How well do first-principles methods describe YCo2Ge2 (I4/mmm)?

Debye temperature
- calculated, DFT (r2SCAN): 416 K
- experiment: 400 K (single crystal, calorimetric, relaxation calorimetry)

Lattice constant c
- calculated, DFT (r2SCAN): 10.08 Å
- calculated, DFT (PBEsol): 10.02 Å
- experiment: 10.06 Å (ThCr2Si2-type tetragonal, 300 K, powder x-ray diffraction)

Lattice constant a
- calculated, DFT (PBEsol): 3.902 Å
- calculated, DFT (r2SCAN): 3.923 Å
- experiment: 3.97 Å (ThCr2Si2-type tetragonal, 300 K, powder x-ray diffraction)